Simulation summary

vanadium(II) selenide (space group Cmcm) by DFT-HSE06 -> highest spin magnetic moment among all atomic sites 2.561 Bohr magnetons
PtPdCuGa (space group P4mm) by optB86b-vdW -> formation energy -0.42 eV/atom
CoAl₂SO₈ (space group Cmmm), (001) in-plane biaxial strain of +0.8% by DFT-HSE06 -> lattice parameter a 5.911 angstrom, unit-cell edge length b 6.280 angstrom, length of lattice vector c 5.463 angstrom, ρ 4.471 g/cm3, mean nearest-neighbour distance 1.716 angstrom, shortest Al nearest-neighbour distance 1.809 angstrom
Ta₂NbGe₃C₆ (space group P3m1) by PBEsol+SOC -> DOS within ~0.4 eV of E_F 0.347 states/eV per atom
CH₂ClI (space group Pna2₁), biaxially strained by +1% in the (001) plane, cell otherwise fixed by PET-OMat-S+D3(BJ) (machine-learned potential) -> E(ε) − E(0) 0.183 meV/atom, avg. in-plane stress (+ = tension) 0.146 GPa
Ti₂ZnN (space group P6₃/mmc) by MS0 -> average volume per atom 13.0 Å³/atom
RhFeNi₂O₆ (space group R3), R3-type order, 100% pairs of dissimilar atoms by DFT-r2SCAN -> magnetic moment per atom 0.70 μ_B/atom
B19 TiAu (space group Pmma), at 7.5 GPa by DFT-PBEsol -> largest Ti–ligand distance in the first coordination shell 2.880 angstrom, volume change -4.417 %
MnFe3 (space group P4/mmm) by DFT-HSE06 -> calculated band-gap energy 0.00 eV
C₃H₉ClSi (space group P2₁/m), at 1 GPa by HSE06+D3 -> average volume per atom 10.1 Å³/atom [measured: C3H9ClSi (P21/m) at ambient pressure: volume = 11.72 Å³/atom (157 K, diffraction)]
WMnFeGa (space group P4₂22) by DFT-r2SCAN -> average volume per atom 12.5 Å³/atom
C₁₆H₁₂N₈Se₂ (space group P1̄) by DFT (LDA) -> calculated smallest valence-to-conduction band gap at the same k-point 1.928 eV
C₆H₁₀Cl₄N₄Pd (space group P1̄) by r2SCAN+D3(BJ) -> calculated band-gap energy 2.10 eV
Co₃Pd (space group P6̄m2) by RPA@PBEsol (remark: doubtful: it includes the strain energy of another functional's geometry) -> formation energy 0.03 eV/atom
NaAlS2 (space group R-3m) by DFT-HSE06 -> m_e* 0.28 m_0
ordered SnSe₀.₅Te₀.₅, 2D form, both in-plane lattice constants changed by -1.2% by HSE12 -> calculated band-gap energy 0.71 eV